First-principles data

compound, symmetry, system, functional, remark, result, experimental value
tetragonal RuRh2Ga3, P4/mmm, -, HISS, -, DOS near EF (about ±0.4 eV) 0.159 states/eV per atom, -
orthorhombic Ag2GeTe2S, Cmc21, -, B1WC, -, calculated bandgap energy 0.7 eV, -
orthorhombic LaCo3Pd2, Cmmm, under uniaxial strain of -3% in the [010] direction, HISS, -, calculated bandgap energy 0.0 eV, -
10H-SiC, P3m1, -0.5% uniaxial strain along [0001], SevenNet-l3i5 (machine-learned potential), -, strain energy Es 0.335 meV atom⁻¹; uniaxial tensile stress (negative in compression) -2.063 GPa, -
tetragonal TiCu3Zn4, P4/mmm, -, DFT-HSE06, -, lowest Γ-point phonon frequency excluding acoustic modes (imaginary reported as negative) 99.18 1/cm, -
monoclinic RbAgZnS2, C2/c, -, PET-OMat-S+D3(BJ) (machine-learned potential), -, B0 45 GPa, -
hexagonal VMo3Ru4, P-6m2, -, DFT-r2SCAN, -, magnetic moment per atom 0.2 μB/atom, -
tetragonal LuPd2Ag, P4/mmm, -, DFT-HSE06, -, calculated bandgap energy 0.0 eV, -
ScNbSe4, C2/m, -, DFT-r2SCAN, -, mean first-shell distance at the Se site 2.626 angstrom, -
tetragonal MgHf2Au3, P4/mmm, at p = 7.5 GPa, DFT-PBEsol, -, DOS near EF (about ±0.2 eV) 0.699 states/eV per atom, -
trigonal Hf2ZrSnSe8, P3m1, -, PET-OMat-S+D3(BJ) (machine-learned potential), -, VRH shear modulus G 25.15 GPa; polycrystalline Young's modulus (Hill) 62.01 GPa; second-order elastic constant C11 113.2 GPa; second-order elastic constant C12 28.31 GPa; second-order elastic constant C13 12.32 GPa; second-order elastic constant C33 49.40 GPa, -
TiO2(B), C2/m, -, DFT-PBEsol, -, low-frequency dielectric constant 32, "TiO2 (rutile, P42/mnm): static permittivity 173 (single crystal, along the principal crystal axis)"
tetragonal Mg2ZrLi, P4/mmm, -, DFT-PBEsol, -, "second-order elastic constant C13 26.48 GPa; second-order elastic constant C33 45.20 GPa; second-order elastic constant C44 40.62 GPa; Drude ħω_p (rms average over x, y and z) 4.539 eV; ab-plane unscreened plasma frequency 5.065 eV; unscreened plasma frequency along c 3.240 eV", -
rhombohedral RbAg2YCl6, R-3, -, DFT-HSE06, -, second-order elastic constant C33 17.70 GPa; second-order elastic constant C44 4.14 GPa; Hill-averaged Poisson ratio 0.346; isotropic aggregate VP 2.609 km s⁻¹; transverse wave speed cT in a polycrystalline solid 1.266 km s⁻¹; elastic-constant Debye temperature TD 132.7 K, -
SrPtPdZn, R3m, -, DFT-PBEsol, without LO-TO splitting, highest phonon wavenumber at q = 0 (without LO–TO splitting) 218 1/cm, -
tetragonal FeRh3AlGa, I4/mmm, -, DFT-PBEsol, -, DOS near EF (about ±0.4 eV) 0.548 states/eV per atom; spin polarization near EF -52.26 %; VRH shear modulus G 90.45 GPa; polycrystalline Young's modulus (Hill) 238.3 GPa; highest Γ-point phonon frequency of the simulation cell 335.3 1/cm; highest spin moment of any atom 3.192 Bohr magnetons, -
orthorhombic KTlAgTaSe4, I222, -, DFT-r2SCAN, without LO-TO splitting, highest phonon wavenumber at q = 0 (without LO–TO splitting) 267 1/cm, -
tetragonal ordered Ca2Sb0.5As0.5, P4/mmm, -, DFT-PBEsol, -, V/N 30 Å³/atom, -
stannite Cu2CdSnSe4, I-42m, -, r2SCAN+D3(BJ)+SOC, -, V/N 24 Å³/atom, volume 24.26 Å³/atom (diffraction)
monoclinic ordered In0.25Ga0.75As0.5Sb0.5, Pm, -, PET-OMAD-S (machine-learned potential), -, formation enthalpy -0.2 eV/atom, -
SnGe2Si2, R3m, -, SevenNet-l3i5 (machine-learned potential), -, VRH shear modulus G 29.00 GPa; polycrystalline Young's modulus (Hill) 74.79 GPa; second-order elastic constant C11 99.95 GPa; second-order elastic constant C12 39.95 GPa; second-order elastic constant C13 37.81 GPa; second-order elastic constant C33 102.0 GPa, -
tetragonal AgCuAl2Te4, I-42m, -, DFT-PBEsol, -, average electron effective mass 0.09 m0, -
rhombohedral TlCu2InCl6, R-3, -, G0W0+BSE, -, exciton binding energy (lowest direct state) 0.701 eV; energy of the lowest optically active exciton 2.899 eV; 589 nm refractive index with excitonic contributions included 1.952, -
hexagonal BaPt2Zn3, P6/mmm, -, PET-MAD-S 1.6 (machine-learned potential), -, second-order elastic constant C44 57.84 GPa; Hill-averaged Poisson ratio 0.304; isotropic aggregate VP 3.769 km s⁻¹; transverse wave speed cT in a polycrystalline solid 2.000 km s⁻¹; elastic-constant Debye temperature TD 246.7 K, -
rhombohedral BaZrN2, R-3m, -, DFT-PBEsol, doubtful: two programs disagree under PBEsol, ΔE relative to P4/nmm 159.6 meV atom⁻¹, -
orthorhombic MoMnIrSi, Imm2, -, MACE-MPA-0 (machine-learned potential), -, V/N 13 Å³/atom, -
hexagonal ordered Mg0.5Zn0.5O, P-6m2, +2.4% axial strain along [1-100] at fixed cross-section, DFT-HSE06, -, calculated bandgap energy 2.8 eV, Mg0.5Zn0.5O (alloy): band gap 4.5 eV (film)
LiCu2VSe3S, Cm, -, PET-OMat-S (machine-learned potential), -, B0 22 GPa, -
monoclinic SO3, P21/c, ε_biax = +1.5% in the (001) plane, HSE06+D3(BJ), -, calculated bandgap energy 7.7 eV, -
Ir2Zn3, P-3m1, -, PET-OMat-S (machine-learned potential), -, lowest Γ-point phonon frequency excluding acoustic modes (imaginary reported as negative) 86.91 1/cm, -
rhombohedral Mg2Cd5S7, R3m, -, DFT-HSE06, -, cell length a 4.119 angstrom; c-axis lattice parameter 70.55 angstrom; D_calc 4.013 g/cc; mean nearest-neighbour distance 2.505 angstrom, -
IrPdCuGa, F-43m, -, rSCAN, -, DOS near EF (about ±0.2 eV) 0.335 states/eV per atom; mean Fermi velocity ⟨vF⟩ 5.918 10⁵ m/s, -